Simulation summary

Mg2VN3 (space group Cmc21, orthorhombic)
functional: DFT-r2SCAN
κ_L along a at 300 K (BTE, r2SCAN): 30.34 W m⁻¹ K⁻¹
lattice thermal conductivity along the b axis at 300 K (BTE, r2SCAN): 36.47 W m⁻¹ K⁻¹
κ_ph ∥ c (300 K, BTE, r2SCAN): 37.64 W m⁻¹ K⁻¹
phonon mean-free-path at a normalised accumulated thermal conductivity of 0.5 at 300 K (Peierls–Boltzmann equation, r²SCAN): 88.3 nm
direction-averaged phonon thermal conductivity of the isotopically pure crystal at 300 K from the Boltzmann transport equation with r2SCAN: 35.84 W m⁻¹ K⁻¹
r2SCAN BTE 4ph share of heat-carrying phonon scattering at T = 300 K: 2.9 %

Ca2SnO4 (space group Pbam, orthorhombic)
functional: DFT-r2SCAN
κ_L along a at 300 K (BTE, r2SCAN): 8.72 W m⁻¹ K⁻¹
lattice thermal conductivity along the b axis at 300 K (BTE, r2SCAN): 8.79 W m⁻¹ K⁻¹
κ_ph ∥ c (300 K, BTE, r2SCAN): 16.92 W m⁻¹ K⁻¹
phonon mean-free-path at a normalised accumulated thermal conductivity of 0.5 at 300 K (Peierls–Boltzmann equation, r²SCAN): 33.7 nm
direction-averaged phonon thermal conductivity of the isotopically pure crystal at 300 K from the Boltzmann transport equation with r2SCAN: 11.66 W m⁻¹ K⁻¹
r2SCAN BTE 4ph share of heat-carrying phonon scattering at T = 300 K: 5.8 %

pyrite-type CdSe2
functional: DFT-r2SCAN
κ_L along a at 300 K (BTE, r2SCAN): 1.55 W m⁻¹ K⁻¹
lattice thermal conductivity along the b axis at 300 K (BTE, r2SCAN): 1.55 W m⁻¹ K⁻¹
κ_ph ∥ c (300 K, BTE, r2SCAN): 1.55 W m⁻¹ K⁻¹
phonon mean-free-path at a normalised accumulated thermal conductivity of 0.5 at 300 K (Peierls–Boltzmann equation, r²SCAN): 23.4 nm
direction-averaged phonon thermal conductivity of the isotopically pure crystal at 300 K from the Boltzmann transport equation with r2SCAN: 1.56 W m⁻¹ K⁻¹
r2SCAN BTE 4ph share of heat-carrying phonon scattering at T = 300 K: 11.1 %

Pb2AsI (space group R-3m, rhombohedral)
functional: r²SCAN+rVV10
remark: without scattering by electrons; metallic, and in good metals electrons carry most of the heat; the lattice part leaves out scattering by electrons, so may be too high
κ_L along a at 300 K (BTE, r2SCAN): 1.45 W m⁻¹ K⁻¹
lattice thermal conductivity along the b axis at 300 K (BTE, r2SCAN): 1.45 W m⁻¹ K⁻¹
κ_ph ∥ c (300 K, BTE, r2SCAN): 1.06 W m⁻¹ K⁻¹
direction-averaged phonon thermal conductivity of the isotopically pure crystal at 300 K from the Boltzmann transport equation with r2SCAN: 1.32 W m⁻¹ K⁻¹
max. principal κ_L (300 K, BTE, r2SCAN): 1.45 W m⁻¹ K⁻¹

ferroelectric LiNbO3
functional: DFT-r2SCAN
κ_L along a at 300 K (BTE, r2SCAN): 4.08 W m⁻¹ K⁻¹
lattice thermal conductivity along the b axis at 300 K (BTE, r2SCAN): 4.08 W m⁻¹ K⁻¹
κ_ph ∥ c (300 K, BTE, r2SCAN): 5.53 W m⁻¹ K⁻¹
phonon mean-free-path at a normalised accumulated thermal conductivity of 0.5 at 300 K (Peierls–Boltzmann equation, r²SCAN): 13.9 nm
direction-averaged phonon thermal conductivity of the isotopically pure crystal at 300 K from the Boltzmann transport equation with r2SCAN: 4.57 W m⁻¹ K⁻¹
r2SCAN BTE 4ph share of heat-carrying phonon scattering at T = 300 K: 7.5 %
experimental value: thermal conductivity 4.5 W/(m K) (single crystal, in the basal plane, 300 K), thermal conductivity 4.4 W/(m K) (single crystal, along c, 300 K)

In7GaP8 (space group F-43m, cubic)
functional: r²SCAN+rVV10
κ_L along a at 300 K (BTE, r2SCAN): 42.55 W m⁻¹ K⁻¹
lattice thermal conductivity along the b axis at 300 K (BTE, r2SCAN): 42.55 W m⁻¹ K⁻¹
κ_ph ∥ c (300 K, BTE, r2SCAN): 42.55 W m⁻¹ K⁻¹
phonon mean-free-path at a normalised accumulated thermal conductivity of 0.5 at 300 K (Peierls–Boltzmann equation, r²SCAN): 481.2 nm
direction-averaged phonon thermal conductivity of the isotopically pure crystal at 300 K from the Boltzmann transport equation with r2SCAN: 43.08 W m⁻¹ K⁻¹
r2SCAN BTE 4ph share of heat-carrying phonon scattering at T = 300 K: 25.1 %

half-Heusler YPdSb (space group F-43m)
functional: DFT-r2SCAN
κ_L along a at 300 K (BTE, r2SCAN): 7.14 W m⁻¹ K⁻¹
lattice thermal conductivity along the b axis at 300 K (BTE, r2SCAN): 7.14 W m⁻¹ K⁻¹
κ_ph ∥ c (300 K, BTE, r2SCAN): 7.14 W m⁻¹ K⁻¹
phonon mean-free-path at a normalised accumulated thermal conductivity of 0.5 at 300 K (Peierls–Boltzmann equation, r²SCAN): 28.1 nm
direction-averaged phonon thermal conductivity of the isotopically pure crystal at 300 K from the Boltzmann transport equation with r2SCAN: 7.31 W m⁻¹ K⁻¹
r2SCAN BTE 4ph share of heat-carrying phonon scattering at T = 300 K: 10.0 %
experimental value: thermal conductivity 2.4 W/(m K) (300 K, lattice part)

Ga2SiTe (space group I-42d, tetragonal)
functional: DFT-r2SCAN
κ_L along a at 300 K (BTE, r2SCAN): 12.26 W m⁻¹ K⁻¹
lattice thermal conductivity along the b axis at 300 K (BTE, r2SCAN): 12.26 W m⁻¹ K⁻¹
κ_ph ∥ c (300 K, BTE, r2SCAN): 10.92 W m⁻¹ K⁻¹
phonon mean-free-path at a normalised accumulated thermal conductivity of 0.5 at 300 K (Peierls–Boltzmann equation, r²SCAN): 156.7 nm
direction-averaged phonon thermal conductivity of the isotopically pure crystal at 300 K from the Boltzmann transport equation with r2SCAN: 12.20 W m⁻¹ K⁻¹
r2SCAN BTE 4ph share of heat-carrying phonon scattering at T = 300 K: 9.4 %

wurtzite-derived MgGeN2
functional: DFT-r2SCAN
κ_L along a at 300 K (BTE, r2SCAN): 62.58 W m⁻¹ K⁻¹
lattice thermal conductivity along the b axis at 300 K (BTE, r2SCAN): 66.05 W m⁻¹ K⁻¹
κ_ph ∥ c (300 K, BTE, r2SCAN): 67.57 W m⁻¹ K⁻¹
phonon mean-free-path at a normalised accumulated thermal conductivity of 0.5 at 300 K (Peierls–Boltzmann equation, r²SCAN): 279.9 nm
direction-averaged phonon thermal conductivity of the isotopically pure crystal at 300 K from the Boltzmann transport equation with r2SCAN: 72.27 W m⁻¹ K⁻¹
r2SCAN BTE 4ph share of heat-carrying phonon scattering at T = 300 K: 1.9 %

HgZnS2 (space group R3m, rhombohedral)
functional: r²SCAN+rVV10
κ_L along a at 300 K (BTE, r2SCAN): 1.83 W m⁻¹ K⁻¹
lattice thermal conductivity along the b axis at 300 K (BTE, r2SCAN): 1.83 W m⁻¹ K⁻¹
κ_ph ∥ c (300 K, BTE, r2SCAN): 0.85 W m⁻¹ K⁻¹
phonon mean-free-path at a normalised accumulated thermal conductivity of 0.5 at 300 K (Peierls–Boltzmann equation, r²SCAN): 6.9 nm
direction-averaged phonon thermal conductivity of the isotopically pure crystal at 300 K from the Boltzmann transport equation with r2SCAN: 1.53 W m⁻¹ K⁻¹
r2SCAN BTE 4ph share of heat-carrying phonon scattering at T = 300 K: 33.0 %

CdIn2S4 (space group Fd-3m)
functional: r²SCAN+rVV10
κ_L along a at 300 K (BTE, r2SCAN): 6.16 W m⁻¹ K⁻¹
lattice thermal conductivity along the b axis at 300 K (BTE, r2SCAN): 6.16 W m⁻¹ K⁻¹
κ_ph ∥ c (300 K, BTE, r2SCAN): 6.16 W m⁻¹ K⁻¹
phonon mean-free-path at a normalised accumulated thermal conductivity of 0.5 at 300 K (Peierls–Boltzmann equation, r²SCAN): 159.6 nm
direction-averaged phonon thermal conductivity of the isotopically pure crystal at 300 K from the Boltzmann transport equation with r2SCAN: 6.18 W m⁻¹ K⁻¹
r2SCAN BTE 4ph share of heat-carrying phonon scattering at T = 300 K: 9.3 %

GeSi7 (space group P-43m, cubic)
functional: r²SCAN+rVV10
κ_L along a at 300 K (BTE, r2SCAN): 67.48 W m⁻¹ K⁻¹
lattice thermal conductivity along the b axis at 300 K (BTE, r2SCAN): 67.48 W m⁻¹ K⁻¹
κ_ph ∥ c (300 K, BTE, r2SCAN): 67.48 W m⁻¹ K⁻¹
phonon mean-free-path at a normalised accumulated thermal conductivity of 0.5 at 300 K (Peierls–Boltzmann equation, r²SCAN): 328.9 nm
direction-averaged phonon thermal conductivity of the isotopically pure crystal at 300 K from the Boltzmann transport equation with r2SCAN: 75.16 W m⁻¹ K⁻¹
r2SCAN BTE 4ph share of heat-carrying phonon scattering at T = 300 K: 5.3 %

CdGaSbTe (space group R3m, rhombohedral)
functional: r²SCAN+rVV10
κ_L along a at 300 K (BTE, r2SCAN): 7.38 W m⁻¹ K⁻¹
lattice thermal conductivity along the b axis at 300 K (BTE, r2SCAN): 7.38 W m⁻¹ K⁻¹
κ_ph ∥ c (300 K, BTE, r2SCAN): 5.85 W m⁻¹ K⁻¹
phonon mean-free-path at a normalised accumulated thermal conductivity of 0.5 at 300 K (Peierls–Boltzmann equation, r²SCAN): 52.3 nm
direction-averaged phonon thermal conductivity of the isotopically pure crystal at 300 K from the Boltzmann transport equation with r2SCAN: 7.00 W m⁻¹ K⁻¹
r2SCAN BTE 4ph share of heat-carrying phonon scattering at T = 300 K: 21.3 %

ZnInGaO4 (space group R3m, rhombohedral)
functional: DFT-r2SCAN
κ_L along a at 300 K (BTE, r2SCAN): 25.22 W m⁻¹ K⁻¹
lattice thermal conductivity along the b axis at 300 K (BTE, r2SCAN): 25.22 W m⁻¹ K⁻¹
κ_ph ∥ c (300 K, BTE, r2SCAN): 16.75 W m⁻¹ K⁻¹
phonon mean-free-path at a normalised accumulated thermal conductivity of 0.5 at 300 K (Peierls–Boltzmann equation, r²SCAN): 133.0 nm
direction-averaged phonon thermal conductivity of the isotopically pure crystal at 300 K from the Boltzmann transport equation with r2SCAN: 22.88 W m⁻¹ K⁻¹
r2SCAN BTE 4ph share of heat-carrying phonon scattering at T = 300 K: 5.8 %

Cs3AlO3 (space group P21/c)
functional: r²SCAN+rVV10
κ_L along a at 300 K (BTE, r2SCAN): 0.65 W m⁻¹ K⁻¹
lattice thermal conductivity along the b axis at 300 K (BTE, r2SCAN): 0.51 W m⁻¹ K⁻¹
κ_ph ∥ c (300 K, BTE, r2SCAN): 0.66 W m⁻¹ K⁻¹
phonon mean-free-path at a normalised accumulated thermal conductivity of 0.5 at 300 K (Peierls–Boltzmann equation, r²SCAN): 5.4 nm
direction-averaged phonon thermal conductivity of the isotopically pure crystal at 300 K from the Boltzmann transport equation with r2SCAN: 0.59 W m⁻¹ K⁻¹
r2SCAN BTE 4ph share of heat-carrying phonon scattering at T = 300 K: 17.4 %

CuGePS (space group R3m)
functional: DFT-r2SCAN
remark: without scattering by electrons
κ_L along a at 300 K (BTE, r2SCAN): 19.55 W m⁻¹ K⁻¹
lattice thermal conductivity along the b axis at 300 K (BTE, r2SCAN): 19.55 W m⁻¹ K⁻¹
κ_ph ∥ c (300 K, BTE, r2SCAN): 17.11 W m⁻¹ K⁻¹
direction-averaged phonon thermal conductivity of the isotopically pure crystal at 300 K from the Boltzmann transport equation with r2SCAN: 19.37 W m⁻¹ K⁻¹
max. principal κ_L (300 K, BTE, r2SCAN): 19.55 W m⁻¹ K⁻¹

Mg5OS4 (space group I-4m2)
functional: DFT-r2SCAN
κ_L along a at 300 K (BTE, r2SCAN): 11.40 W m⁻¹ K⁻¹
lattice thermal conductivity along the b axis at 300 K (BTE, r2SCAN): 11.40 W m⁻¹ K⁻¹
κ_ph ∥ c (300 K, BTE, r2SCAN): 5.30 W m⁻¹ K⁻¹
phonon mean-free-path at a normalised accumulated thermal conductivity of 0.5 at 300 K (Peierls–Boltzmann equation, r²SCAN): 24.1 nm
direction-averaged phonon thermal conductivity of the isotopically pure crystal at 300 K from the Boltzmann transport equation with r2SCAN: 9.60 W m⁻¹ K⁻¹
r2SCAN BTE 4ph share of heat-carrying phonon scattering at T = 300 K: 16.2 %

YGa3N4 (space group Cm, monoclinic)
functional: DFT-r2SCAN
κ_L along a at 300 K (BTE, r2SCAN): 20.71 W m⁻¹ K⁻¹
lattice thermal conductivity along the b axis at 300 K (BTE, r2SCAN): 35.34 W m⁻¹ K⁻¹
κ_ph ∥ c (300 K, BTE, r2SCAN): 17.79 W m⁻¹ K⁻¹
phonon mean-free-path at a normalised accumulated thermal conductivity of 0.5 at 300 K (Peierls–Boltzmann equation, r²SCAN): 55.0 nm
direction-averaged phonon thermal conductivity of the isotopically pure crystal at 300 K from the Boltzmann transport equation with r2SCAN: 24.72 W m⁻¹ K⁻¹
r2SCAN BTE 4ph share of heat-carrying phonon scattering at T = 300 K: 3.0 %

Sc2GaTe (space group Cmcm)
functional: DFT-r2SCAN
remark: without scattering by electrons; metallic, and in good metals electrons carry most of the heat; the lattice part leaves out scattering by electrons, so may be too high
κ_L along a at 300 K (BTE, r2SCAN): 9.42 W m⁻¹ K⁻¹
lattice thermal conductivity along the b axis at 300 K (BTE, r2SCAN): 3.02 W m⁻¹ K⁻¹
κ_ph ∥ c (300 K, BTE, r2SCAN): 9.81 W m⁻¹ K⁻¹
direction-averaged phonon thermal conductivity of the isotopically pure crystal at 300 K from the Boltzmann transport equation with r2SCAN: 7.58 W m⁻¹ K⁻¹
max. principal κ_L (300 K, BTE, r2SCAN): 9.81 W m⁻¹ K⁻¹

La2SiP (space group Cmcm, orthorhombic)
functional: DFT-r2SCAN
remark: without scattering by electrons; metallic, and in good metals electrons carry most of the heat; the lattice part leaves out scattering by electrons, so may be too high
κ_L along a at 300 K (BTE, r2SCAN): 12.35 W m⁻¹ K⁻¹
lattice thermal conductivity along the b axis at 300 K (BTE, r2SCAN): 4.01 W m⁻¹ K⁻¹
κ_ph ∥ c (300 K, BTE, r2SCAN): 11.38 W m⁻¹ K⁻¹
direction-averaged phonon thermal conductivity of the isotopically pure crystal at 300 K from the Boltzmann transport equation with r2SCAN: 9.26 W m⁻¹ K⁻¹
max. principal κ_L (300 K, BTE, r2SCAN): 12.35 W m⁻¹ K⁻¹

K2CdO2 (space group Pbcn, orthorhombic)
functional: DFT-r2SCAN
κ_L along a at 300 K (BTE, r2SCAN): 1.37 W m⁻¹ K⁻¹
lattice thermal conductivity along the b axis at 300 K (BTE, r2SCAN): 1.79 W m⁻¹ K⁻¹
κ_ph ∥ c (300 K, BTE, r2SCAN): 2.40 W m⁻¹ K⁻¹
phonon mean-free-path at a normalised accumulated thermal conductivity of 0.5 at 300 K (Peierls–Boltzmann equation, r²SCAN): 22.2 nm
direction-averaged phonon thermal conductivity of the isotopically pure crystal at 300 K from the Boltzmann transport equation with r2SCAN: 1.86 W m⁻¹ K⁻¹
r2SCAN BTE 4ph share of heat-carrying phonon scattering at T = 300 K: 10.0 %

MgZn4Te5 (space group I-4m2, tetragonal)
functional: r²SCAN+rVV10
κ_L along a at 300 K (BTE, r2SCAN): 13.62 W m⁻¹ K⁻¹
lattice thermal conductivity along the b axis at 300 K (BTE, r2SCAN): 13.62 W m⁻¹ K⁻¹
κ_ph ∥ c (300 K, BTE, r2SCAN): 8.64 W m⁻¹ K⁻¹
phonon mean-free-path at a normalised accumulated thermal conductivity of 0.5 at 300 K (Peierls–Boltzmann equation, r²SCAN): 289.9 nm
direction-averaged phonon thermal conductivity of the isotopically pure crystal at 300 K from the Boltzmann transport equation with r2SCAN: 12.35 W m⁻¹ K⁻¹
r2SCAN BTE 4ph share of heat-carrying phonon scattering at T = 300 K: 24.9 %

GaAlN2 (space group Pmc21, orthorhombic)
functional: DFT-r2SCAN
κ_L along a at 300 K (BTE, r2SCAN): 157.15 W m⁻¹ K⁻¹
lattice thermal conductivity along the b axis at 300 K (BTE, r2SCAN): 124.55 W m⁻¹ K⁻¹
κ_ph ∥ c (300 K, BTE, r2SCAN): 124.42 W m⁻¹ K⁻¹
phonon mean-free-path at a normalised accumulated thermal conductivity of 0.5 at 300 K (Peierls–Boltzmann equation, r²SCAN): 654.6 nm
direction-averaged phonon thermal conductivity of the isotopically pure crystal at 300 K from the Boltzmann transport equation with r2SCAN: 142.69 W m⁻¹ K⁻¹
r2SCAN BTE 4ph share of heat-carrying phonon scattering at T = 300 K: 2.1 %

In3GaP4 (space group P-43m, cubic)
functional: DFT-r2SCAN
κ_L along a at 300 K (BTE, r2SCAN): 49.12 W m⁻¹ K⁻¹
lattice thermal conductivity along the b axis at 300 K (BTE, r2SCAN): 49.12 W m⁻¹ K⁻¹
κ_ph ∥ c (300 K, BTE, r2SCAN): 49.12 W m⁻¹ K⁻¹
phonon mean-free-path at a normalised accumulated thermal conductivity of 0.5 at 300 K (Peierls–Boltzmann equation, r²SCAN): 519.6 nm
direction-averaged phonon thermal conductivity of the isotopically pure crystal at 300 K from the Boltzmann transport equation with r2SCAN: 49.91 W m⁻¹ K⁻¹
r2SCAN BTE 4ph share of heat-carrying phonon scattering at T = 300 K: 26.2 %